Computed values

- trigonal Hg4SSe2Te in P3m1, trigonal: PBEsol theoretical bandgap energy 0.00 eV
- orthorhombic SnO (tin oxide) in Pmn21, orthorhombic, [001], [100] shear strain component = +3.6%: PBE+D3(BJ) static k value 15.1 [experimental value: unstrained SnO (tP4, P4/nmm): static permittivity 9.72]
- LaPd2Ge2 in I4/mmm, -1.5% uniaxial strain along [001]: r²SCAN lattice parameter a 4.410 Å, lattice parameter c 9.976 Å, mass per unit volume 8.509 g/cc, average nearest-neighbor distance 2.676 Å, shortest La nearest-neighbour distance 3.329 Å, longest center-to-vertex distance in the La coordination polyhedron 3.358 Å [experimental value: unstrained LaPd2Ge2 (CeAl2Ga2 type, I4/mmm): a = 4.338, c = 10.063 Å]
- ordered Sn0.5Ge0.5Se2, free-standing 2D crystal, biaxially strained in plane by +1.2%: PBEsol minimum optical phonon frequency ω_min at the Γ point (imaginary modes negative) 64.73 cm^-1
- orthorhombic NbTaAsP in Imm2, orthorhombic: PBE longest center-to-vertex distance in the As coordination polyhedron 2.629 Å
- triclinic ordered Hf0.5Zr0.5Cl4 in P-1, triclinic, under biaxial strain of -3.6% in the (100) plane, other dimensions fixed: optB88-vdW m_e* 2.94 m0
- cubic intermetallic Li2LaIn in Fm-3m, cubic: PBE enthalpy of formation -0.33 eV atom⁻¹
- orthorhombic SnLi4SiP4 in Amm2, orthorhombic, at 3 GPa: PBEsol volume 16.9 A^3/atom
- cubic K3Sb: MACE-MPA-0 (machine-learned potential) volume 37.5 A^3/atom [experimental value: volume 38.29 Å³/atom (diffraction)]
- Fe2Co3Ni3 in P-4m2, +1% biaxial strain in the (001) plane, other dimensions held: MEAM (force field) strain energy 3.021 meV atom⁻¹, ⟨σ_∥⟩ (tension positive) 4.182 GPa
- BiSbS3, free-standing 2D crystal, biaxially strained in plane by +0.8%: BLYP ionization energy 6.00 eV
- tetragonal Mg2CdPbO4 (magnesium cadmium lead oxide) in P4mm, tetragonal: rev-vdW-DF2 lattice parameter a 4.001 Å, lattice parameter c 7.643 Å, mass per unit volume 5.865 g/cc, average nearest-neighbor distance 2.103 Å
- rhombohedral NiO (nickel oxide) in R-3m, rhombohedral: PBEsol maximum site-projected spin moment 1.316 μ_B [experimental value: ordered moment 1.8 μB (NaCl type, rhombohedrally distorted, for Ni)]
- rhombohedral LaPt2Si (lanthanum platinum silicide) in R-3m, rhombohedral, uniaxial strain ε = +2% along [11-20]: r2SCAN+rVV10 D(E) averaged from about 0.2 eV below to about 0.2 eV above E_F 0.409 states/eV per atom, average Fermi velocity 6.742 10⁵ m/s
- rhombohedral ordered Hf0.5Zr0.5O2 in R-3m, rhombohedral: WC theoretical lowest direct band-gap energy E_dir 3.615 eV
- orthorhombic Ga3PAsSb in Imm2, orthorhombic: PBEsol K_0 67 GPa
- Cd3Hg3Be5ZnS12 in P31m, -4.5% biaxial strain in the (0001) plane: HSE06@PBE theoretical bandgap energy 1.32 eV
- tetragonal BaSrZr2O6 (barium strontium zirconium oxide) in P4/mmm, tetragonal: BLYP volume 15.3 A^3/atom
- tetragonal SrCu2O2 (strontium copper oxide) in I41/amd, tetragonal, under biaxial strain of +1.6% in the (001) plane: PBE volume 15.5 A^3/atom
- trigonal ZnCdSSe in P3m1, trigonal, under biaxial strain of +2.4% in the (0001) plane, other dimensions fixed: SevenNet-0 (machine-learned potential) (remark: without LO-TO splitting) ω_max(Γ) 246 cm^-1
- tetragonal CdPbO2 (cadmium lead oxide) in P4mm, tetragonal, at 6 GPa: PBE m_e* 0.59 m0
- La2AlGaSe6 in P4/mmm: PBEsol enthalpy of formation -1.02 eV atom⁻¹
- rhombohedral ordered KCl0.6Br0.4 in R-3m, rhombohedral: PET-OMAD-S (machine-learned potential) elastic stiffness c44 12.74 GPa, VRH Poisson's ratio 0.286, longitudinal sound speed in the polycrystalline material 3.521 km/s, transverse sound velocity v_t of the polycrystalline aggregate 1.929 km/s, Debye temperature from elastic wave velocities 201.2 K
- zinc-blende GeC in F-43m, cubic: optB88-vdW volume 12.5 A^3/atom